Crystal & Symmetry & Method & Theoretical direct gap E$_{g}$^dir [eV] & measured \\
\hline
MoO3 & R3c & r2SCAN & 2.81 & MoO3 (orthorhombic alpha-MoO3, Pnma): smallest direct gap = 3.2 eV (nanostructure, diffuse reflectance spectroscopy) \\
CeCl2F6 & C2 & r2SCAN+rVV10 & 0.92 & - \\
2H-copper scandium oxide & - & HSE06 & 3.75 & CuScO2 (3-layer polytype, R-3m): optical gap = 3.88 eV (powder, UV-vis absorption spectra) \\
Hg$_{2}$O (dimercury oxide) & P$\bar{1}$ & rev-vdW-DF2 & 0.95 & - \\